Computed values

Task: estimate the GGA-PBEsol result for tetragonal Cu2O2Sr (space group I41/amd) (-1% uniaxial strain along [001]).
Answer: static dielectric constant 15.6

Q: What does MACE-MPA-0 (machine-learned potential) give for Mg7S2Se3Te2 (space group R3m) (-1% biaxial strain in the (0001) plane)?
A: The volume is 27.6 Å³ per atom.

Q: What does LDA give for InGa4P3As2 (space group I-4m2)?
A: The elastic constant C13 is 57.63 GPa, the elastic constant C33 is 124.2 GPa, the elastic constant C44 is 56.16 GPa, the Poisson's ratio (Hill average) is 0.258, the Vickers hardness (empirical estimate) is 6.886 GPa and the longitudinal speed of sound in a polycrystal is 5.354 km/s.

Q: What does SevenNet-0+D3(BJ) (machine-learned potential) give for LaHfSbO6 (space group P312)?
A: The bulk modulus is 131 GPa.

Q: What does rev-vdW-DF2 give for monoclinic Br5K3Na2 (space group C2/m) (remark: doubtful: it includes the strain energy of another functional's geometry)?
A: The formation energy is -1.96 eV per atom.

Q: What does LDA give for CuPd (space group P3m1) (on the lattice of RhPd)?
A: The density of states within about 0.2 eV of the Fermi level is 0.594 states/eV per atom and the mean Fermi velocity is 5.427 10⁵ m/s.

Q: What does vdW-DF-cx give for PtAlF6 (space group C2/m)?
A: The formation energy is -2.36 eV per atom.

Q: What does GGA-PBEsol give for D03 Fe3Ga (space group Fm-3m) (at 2 GPa)?
A: The volume is 11.5 Å³ per atom.
Experimentally, Fe3Ga (Pm-3m) at ambient pressure has a volume of 12.45 Å³/atom (diffraction).